At the r2SCAN+rVV10+SOC level, a two-dimensional structure of diantimony trisulfide (P21/c, #14) (4 layers) shows a calculated bandgap of 1.98 eV. When bulk Sb2S3 (stibnite, Pnma) is measured, the band gap is 1.72 eV.

According to SOGGA11-X, CsTl2NbTe4 (I-42m, #121) has a calculated bandgap of 3.80 eV.

At the HSE06 level, TaRhGe (Pnma, #62) shows a calculated bandgap of 0.00 eV.

At the HISS level, the (11-20) surface of MgTi3O6 (R-3, #148) (10.3 Å film) shows a calculated bandgap of 1.87 eV.

At the r2SCAN level, the (1 1 0) surface of MgSc2Ir (Fm-3m, #225) (4.7 Å film) shows a calculated bandgap of 0.00 eV.

According to r2SCAN, TiCoPtGa (I-4m2, #119) has a calculated bandgap of 0.00 eV.

At the HISS level, BaPt2GeBi (P21/m, #11) shows a calculated bandgap of 0.00 eV.

According to r2SCAN+D3(BJ)+SOC, LaCu2Zn4 (I4/mmm, #139) has a calculated bandgap of 0.00 eV.

At the HSE06 level, the (11-20) surface of Rb4PtAs2 (R-3m) (8.7 Å film) shows a calculated bandgap of 0.00 eV.

At the r2SCAN+D3(BJ) level, Zr4AuAg (P4/mmm, #123) shows a calculated bandgap of 0.00 eV.

At the BLYP level, a (10-10)-oriented slab of La3RuIn (about 13 Å thick (on the ordered crystal's own axes), with Y for the outermost La) shows a calculated bandgap of 0.00 eV.

According to PBEsol, the (0 1 0) surface of Ga3AlN4 (Cm, #8) (6.3 Å film) has a calculated bandgap of 2.05 eV. In the lab, Al0.25Ga0.75N (alloy, amorphous) shows an optical gap of 4.1 eV (film, from transmission cutoff near 300 nm, UV-visible transmission).

At the PBEsol level, the (10-10) surface of MnSe (P63mc) (14.3 Å film) (remark: not the ground state) shows a calculated bandgap of 0.00 eV. In experiments on MnSe (P63mc), the band gap is 3.5 eV (nanostructure, optical gap).

According to HISS, TbIr2Si2 (I4/mmm, #139) has a calculated bandgap of 0.00 eV.

According to r2SCAN, the (0 0 1) surface of RhNbO4 (P2/c, #13) (10.2 Å film) has a calculated bandgap of 0.59 eV.

According to HSE06, Ni3Sn-type UPt3 has a calculated bandgap of 0.00 eV. Experimentally, it has a band gap of 0 eV (a metal, no gap).